DFT results

[rev-vdW-DF2] simple cubic As (remark: doubtful: two programs disagree under rev-vdW-DF2): average volume per atom = 20.4 Å³ per atom [experimental value: As (R-3m): volume = 21.30 Å³/atom (4 K, diffraction)]
[DFT-PBEsol] Sn12Cr [Im-3, no. 204]: average volume per atom = 25.4 Å³ per atom
[DFT-PBEsol] Cu3AsSe4 [Pmm2, no. 25]: average volume per atom = 21.2 Å³ per atom
[EAM (force field)] AlFe2Ti [P4/mmm, no. 123], -0.75% biaxial strain in the (100) plane: average volume per atom = 13.8 Å³ per atom
[DFT-PBEsol] W2Nb [Fd-3m, no. 227]: average volume per atom = 17.2 Å³ per atom
[vdW-DF2] Si3N [Cmmm, no. 65] (remark: doubtful: it relaxed to a cell whose proportions differ from the given one's by over 8%): average volume per atom = 32.4 Å³ per atom
[optB86b-vdW] O1-NiO2, -1.5% uniaxial strain along [0001] (remark: doubtful: it relaxed to a cell whose proportions differ from the given one's by over 8%): average volume per atom = 9.7 Å³ per atom
[SevenNet-l3i5 (machine-learned potential)] LaFe4Al8 [I4/mmm]: average volume per atom = 15.1 Å³ per atom
[DFT-PBEsol] Rb2UO4 [Cmmm]: average volume per atom = 23.3 Å³ per atom
[DFT-r2SCAN] Ga2Zn3CdAg2S8 [P1, no. 1], at 6 GPa: average volume per atom = 19.7 Å³ per atom
[DFT-PBEsol] Ba2ScBiZr2O9 [Cmmm]: average volume per atom = 14.2 Å³ per atom
[DFT-PBEsol] Ti2NaO4 [Fd-3m, no. 227]: average volume per atom = 11.4 Å³ per atom [experimental value: Ti2NaO4 (Pnma): volume = 10.51 Å³/atom (diffraction)]
[vdW-DF] CdO [R3m, no. 160]: average volume per atom = 17.3 Å³ per atom [experimental value: CdO (Fm-3m): volume = 12.95 Å³/atom (diffraction)]
[DFT-r2SCAN] Pt3O4 [Pm-3n], -1% uniaxial strain along [001]: average volume per atom = 12.5 Å³ per atom
[EAM (force field)] Co2TiZr [P42/mmc, no. 131]: average volume per atom = 15.0 Å³ per atom
[DFT-HSE06] Pt4YCa3 [I4/mmm, no. 139], -0.75% uniaxial strain along [001]: average volume per atom = 21.2 Å³ per atom
[PET-OMat-S (machine-learned potential)] Ni7LaO12 [Im-3, no. 204], at 6 GPa: average volume per atom = 9.6 Å³ per atom
[DFT-r2SCAN] Sn3Y5N8 [R-3m, no. 166]: average volume per atom = 14.6 Å³ per atom
[N12] V5Pb [Cmmm]: average volume per atom = 14.6 Å³ per atom
[r2SCAN+D3(BJ)] WSe2 [P21/m, no. 11]: average volume per atom = 21.6 Å³ per atom [experimental value: WSe2 (P63/mmc): volume = 20.26 Å³/atom (diffraction)]
[DFT-r2SCAN] HfMo2VN4 [Cm]: average volume per atom = 10.2 Å³ per atom
[PET-OMat-S (machine-learned potential)] VFeSc2O6 [R3, no. 146], -0.8% biaxial strain in the (0001) plane: average volume per atom = 11.2 Å³ per atom
[PET-MAD-S 1.6+D3(BJ) (machine-learned potential)] C4H6Cl10Sn4 [P-1, no. 2]: average volume per atom = 20.7 Å³ per atom
[HSE06+D3] In2TeSe [P3m1, no. 156], P3m1 order with 0% unlike pairs: average volume per atom = 33.1 Å³ per atom
[rMS-RPBEl] AuCrSe4 [P2/m, no. 10], spins parallel: average volume per atom = 23.3 Å³ per atom
[DFT-r2SCAN] Cu2ZnGaTe4 [I-4], +1% uniaxial strain along [100]: average volume per atom = 27.0 Å³ per atom
[DFT-r2SCAN] In2Cu2MgS5 [P1, no. 1], Cm order: average volume per atom = 21.5 Å³ per atom
[DFT-r2SCAN] CdAg2SiS2Se2 [C2, no. 5], +0.8% biaxial strain in the (001) plane: average volume per atom = 24.0 Å³ per atom
[DFT (LDA)] Pd2ZrO6 [P-31m, no. 162]: average volume per atom = 10.9 Å³ per atom
[DFT-PBEsol] NaCs2NF6 [Fm-3m, no. 225]: average volume per atom = 15.1 Å³ per atom
[r2SCAN+rVV10] C20H16Br2 [P-1], +0.8% biaxial strain in the (001) plane: average volume per atom = 10.3 Å³ per atom [experimental value: unstrained C20H16Br2 (P-1): volume = 10.60 Å³/atom (133 K, diffraction)]
[r2SCAN+D3(BJ)] TaPd3TeSe7 [Pm, no. 6]: average volume per atom = 21.7 Å³ per atom